Within DFT-PBE, SnCSi2O8 (space group C2, monoclinic) (-1.5% biaxial strain in the (001) plane) is found to have a d_max from Si to its first coordination shell of 1.656 Å and a relative change in the (001) interplanar spacing of 0.860 %.
Within DFT-PBE, SrPbZr2O6 (space group I-42m, tetragonal) (on the lattice of SrPbTi2O6) is found to have a calculated lowest direct band-gap energy E_dir of 3.383 eV.
Within DFT (r2SCAN), SrSnS3 (space group P63mc, hexagonal) is found to have a mass density of 3.863 g/cm3, a mean distance to the closest neighbouring atom of 2.633 Å, an a of 6.866 Å, a lattice constant c of 6.371 Å and an average nearest-neighbor distance at the 2-coordinate S site of 2.545 Å.
In3Al3PAs5 (space group P3m1, trigonal) (+3% biaxial strain in the (0001) plane) was studied in DFT (LDA), where its a equals 4.226 Å, its lattice constant c equals 19.80 Å, its mass density equals 4.506 g/cm3, its mean distance to the closest neighbouring atom equals 2.495 Å, its minimum first-shell coordination distance d_min of In equals 2.599 Å and its d_max from In to its first coordination shell equals 2.623 Å.
Cd3BeS2Se2 (space group Cmm2, orthorhombic) was studied in DFT-PBEsol, where its volume per atom equals 23.2 Å3/atom.
Within rigid-ion Morse (force field), alpha-LiAlO2 (space group R-3m) (-1% biaxial strain in the (0001) plane) is found to have a volume per atom of 7.8 Å3/atom. Experiment gives unstrained LiAlO2 (P41212) a volume of 10.43 Å³/atom (345 K, diffraction).
ZrCl4 (space group P2/c, monoclinic) was studied in DFT-PBE, where its calculated bandgap equals 3.58 eV.
ordered Ge0.25Sn0.75C (space group R3m, rhombohedral) was studied in SCAN (remark: doubtful: it includes the strain energy of another functional's geometry), where its E_form equals 1.06 eV per atom.